| Crystal | Symmetry | System | Theory | Remark | Result | measured |
|---|---|---|---|---|---|---|
| InAlPSb | P2221 | - | HSE06 | - | theoretical smallest direct gap 0.928 eV | - |
| SrB2PbSe6 | R-3 | - | HSE06 | - | theoretical smallest direct gap 0.441 eV | - |
| Pb4CdS2Se3 | R3m | - | GW (G0W0 from r2SCAN) | - | theoretical smallest direct gap 0.861 eV | - |
| CdGe5O6 | - | two-dimensional structure | HSE06 | - | theoretical smallest direct gap 2.083 eV | - |
| sodium tin oxide Na2Sn2O5 | C2/m | - | HSE06 | - | theoretical smallest direct gap 2.786 eV | - |
| C2H4N2Se2 | P2_1/c | - | r²SCAN | - | theoretical smallest direct gap 2.015 eV | - |
| Li4In2Al2Se3S5 | P1 | - | HSE06 | - | theoretical smallest direct gap 3.676 eV | - |
| Cs2AuH5 | I4mm | -3% biaxial strain in the (001) plane, other dimensions held | PBEsol | - | theoretical smallest direct gap 1.113 eV | - |
| Mg2Cd5Se2Te5 | R3m | - | B1WC | - | theoretical smallest direct gap 1.323 eV | - |
| Ga4Al3InAs6Sb2 | Cm | +2.4% [100] uniaxial strain, lateral dimensions fixed | HSE06 | - | theoretical smallest direct gap 0.895 eV; hole mass (harmonic mean over directions) 0.161 m_e; energy relative to the unstrained cell 5.789 meV/atom; uniaxial stress, positive in tension 2.930 GPa | - |
| CH4N2Te | P4/nmm | - | TM | - | theoretical smallest direct gap 2.950 eV | - |
| Ca2Si3O8 | C2/m | biaxially strained by -1% in the (001) plane | HSE06 | - | theoretical smallest direct gap 6.737 eV; median energy of the optical transitions 15.01 eV; energy relative to the unstrained cell 1.814 meV/atom; mean in-plane stress, positive in tension -2.594 GPa | - |
| HfSiO4 | F-43m | +1.2% [110] uniaxial strain | HSE06 | - | theoretical smallest direct gap 6.266 eV | - |
| In3Al5P6As2 | R3m | - | HSE06 | - | theoretical smallest direct gap 1.755 eV | - |
| InSe | I4/mmm | -3% biaxial strain in the (110) plane | HSE12s | doubtful | theoretical smallest direct gap 1.717 eV | unstrained InSe (hexagonal layered): smallest direct gap 1.4 eV |
| PCl5 | P2_1/c | - | HSE06+D3 | - | theoretical smallest direct gap 4.101 eV | - |
| Cd2LuSbO6 | C2/m | same cell size and shape as Ca2LuSbO6 | PBEsol | - | theoretical smallest direct gap 1.446 eV | - |
| Hg3GeO4 | P1 | - | PBEsol+D3(BJ) | - | theoretical smallest direct gap 2.036 eV | - |
| SiN2 | Pa-3 | +2.4% uniaxial strain along [001] | r²SCAN | - | theoretical smallest direct gap 6.180 eV | - |
| In2Al3AsP4 | R3m | biaxially strained by -1.6% in the (0001) plane | HSE06 | - | theoretical smallest direct gap 1.856 eV; hole mass (harmonic mean over directions) 0.288 m_e; energy relative to the unstrained cell 6.323 meV/atom; mean in-plane stress, positive in tension -2.814 GPa | - |
| magnesium indium vanadium oxide Mg2InVO6 | R3 | - | LDA+U | - | theoretical smallest direct gap 2.029 eV | - |
| ordered PbS0.625Se0.375 | C2/m | C2/m atomic arrangement with 46% mixed pairs | HSE06 | - | theoretical smallest direct gap 0.861 eV | - |
| SnPt2Se6 | C2/m | +1% uniaxial strain along [010] | HSE06+D3(BJ) | - | theoretical smallest direct gap 1.507 eV | - |
| strontium chloride SrCl2 | Pnnm | - | LDA | - | theoretical smallest direct gap 4.970 eV | SrCl2 (Fm-3m): band gap 7.5 eV (Cl K and L2) |